DFT results

| formula | space group | system | functional | volume [Å^3/atom] | observed |
|---|---|---|---|---|---|
| ReB2-type RuB<sub>2</sub> | - | ε_[0001] = +1%, uniaxial | PBEsol | 9 | unstrained RuB2 (Pmmn): volume = 8.97 Å³/atom (diffraction) |
| Sr<sub>2</sub>PdCu | R3m, no. 160 | - | optB88-vdW | 31 | - |
| perovskite KZnF3 | Pm-3m | at 10 GPa | MACE-MPA-0 (machine-learned potential) | 13 | KZnF3 (Pm-3m) at ambient pressure: volume = 13.29 Å³/atom (diffraction) |
| Sr<sub>2</sub>LuPO<sub>6</sub> | Fm-3m, no. 225 | input cell with Fm-3m symmetry | TPSS | 12 | - |